Calculated properties

MgTi3O6 in R-3, rhombohedral by HISS -> calculated minimum vertical band gap 1.712 eV
ZrAuIn, slab cut parallel to the (10-10) plane, about 12 Å thick (on the ordered crystal's own axes) by HSE06 hybrid DFT -> electron work function 4.06 eV
MgScPd4Ga2 in R-3m, rhombohedral, (10-10) face, 5.1 Å film by optPBE-vdW (remark: doubtful: it includes the strain energy of another functional's geometry) -> E_surf 1.25 J m-2
La3Rh9P2 in P-3m1, trigonal, neutral vacant La site (VLa) (site 2 of 2), 28-atom cell by r2SCAN+SOC -> DOS near E_F (about ±0.4 eV) 0.773 states/eV per atom
WMo3C2 in P2, monoclinic by PBEsol+DMFT -> largest long-lived d-shell local moment in the paramagnetic state 0.092 μB, max. instantaneous d moment 1.746 μB
MgNbOsGa in F-43m, cubic by DFT (PBEsol) -> elastic tensor component C44 115.2 GPa, ν_H 0.342, v_L (polycrystal) 5.111 km s⁻¹, transverse sound velocity v_t of the polycrystalline aggregate 2.507 km s⁻¹, θ_D from the mean sound velocity 338.2 K
CaMgTaN3 in P21/m by r2SCAN-L -> m_h* (harmonic average over directions) 0.848 m_e
Y2FeAl4Ge2 in I4/mmm, neutral Y vacancy, 36-atom cell, from the pure elements by r2SCAN+SOC (remark: doubtful: it includes the strain energy of another functional's geometry) -> ΔE_f 3.71 eV
Mg2In3 in R-3m by r2SCAN+rVV10 -> DOS near E_F (about ±0.2 eV) 0.364 states/eV per atom
InGaS2 in Cm by r2SCAN+D3(BJ) (remark: doubtful: it relaxed to a cell whose proportions differ from the given one's by over 8%) -> m_e* 0.31 m_e
CaZnO2 in P3121, (10-10) surface, 11.0 Å film by HISS -> calculated band-gap energy 4.46 eV
AgCN4H4 in P-1, triclinic by rVV10 -> calculated width of the largest electronic gap close to E_F 2.511 eV, calculated energy gap between occupied and unoccupied states 2.511 eV
LaPdNi3B in P6/mmm, neutral Pd-on-La antisite (18-fold site), 36-atom cell, from the pure elements by r2SCAN+rVV10+SOC (remark: doubtful: it includes the strain energy of another functional's geometry) -> ΔE_f 1.51 eV
YB2C2 in I4/mcm by OFR2 (remark: doubtful: it includes the strain energy of another functional's geometry) -> formation energy from the elements -0.52 eV per atom
ZrSn2Se6 in R-3, rhombohedral, two-dimensional (2D) nanosheet, 3 layers by HSE06+D3 -> electron affinity χ 5.64 eV
Cd3ZnTe4 in Pmc21, (010) surface, 15.6 Å film by r2SCAN meta-GGA -> ionization energy 5.46 eV
Ca5Zn2Al in Fmmm, orthorhombic, neutral Al-on-Zn antisite (AlZn), 32-atom cell, from the pure elements by DFT (PBEsol) -> ΔE_f 0.13 eV
LuAlB2O6 in R-3, Zn substituting for Al, 1 in 4 by r2SCAN+D3(BJ) -> total spin magnetic moment of the cell 1 μB, maximum site-projected spin moment 0.119 μB
CuTiGe in Pnma, (010) surface, 3.8 Å film by DFT-LDA -> electron work function 4.45 eV
Ir2AuTe4 in Fd-3m, cubic, I on the Te site (ITe), 1 in 32 by r2SCAN meta-GGA (remark: doubtful: two programs disagree under PBEsol) -> substitutional energy 0.50 eV
Sn5S6Se4 in P3m1, trigonal, neutral vacant Sn site (VSn) (site 2 of 5), 45-atom cell by N12-SX -> calculated width of the largest electronic gap close to E_F 0.278 eV, calculated energy gap between occupied and unoccupied states 0.278 eV; vs experiment: undoped SnS1.2Se0.8 (alloy, P-3m1): band gap = 1.71 eV (300 K, piezoreflectance)
vacancy-ordered double perovskite Rb2SnBr6 by r2SCAN+D3(BJ)-ATM -> average volume per atom 33.6 Å^3/atom
CoPdNi2 in P-6m2, hexagonal, Zn on the Pd site (ZnPd), 1 in 9 by DFT (PBEsol) -> substitutional energy -1.01 eV
La3AuS6 in P-1, triclinic, (110) face, 7.1 Å film by HSE06 hybrid DFT -> ionization energy 5.90 eV
Nb5Cr in Cmmm, orthorhombic, (010) face, 13.4 Å film by HSE12s (remark: doubtful: it includes the strain energy of another functional's geometry) -> E_surf 2.22 J m-2
pilsenite (Bi4Te3) in R-3m, rhombohedral, Ti on the Bi site (TiBi) (3-fold site), 1 in 16 by DFT-LDA (remark: doubtful: the moment doesn't fit the electron count, so bands are partly filled on this k-mesh) -> calculated energy gap between occupied and unoccupied states 0.000 eV
Ca5Au2Sn in Fmmm, orthorhombic, neutral vacant Sn site (VSn), 32-atom cell, from the pure elements by AM05 (remark: doubtful: it includes the strain energy of another functional's geometry) -> ΔE_f 2.05 eV
Na2UF6 in P321, neutral U-on-Na antisite, 27-atom cell, from the pure elements by r2SCAN-L (remark: doubtful: it includes the strain energy of another functional's geometry) -> ΔE_f -1.62 eV
Ni2Cu7 in P-31m, trigonal, (10-10) face, 15.0 Å film by DFT-LDA -> DOS near E_F (about ±0.2 eV) 0.560 states/eV per atom
TiMoC in R3m, (11-20) surface, 6.0 Å film by HSE06 hybrid DFT -> calculated band-gap energy 0.00 eV
Rh5Cu in P4/mmm, tetragonal, (101) face, 7.8 Å film by DFT (PBEsol) -> DOS near E_F (about ±0.2 eV) 1.560 states/eV per atom
Pd9Au2Zn in P4/mmm, tetragonal, neutral N interstitial (N(i)), 24-atom cell, from the pure elements by HSE06 hybrid DFT (remark: doubtful: it includes the strain energy of another functional's geometry) -> ΔE_f 1.45 eV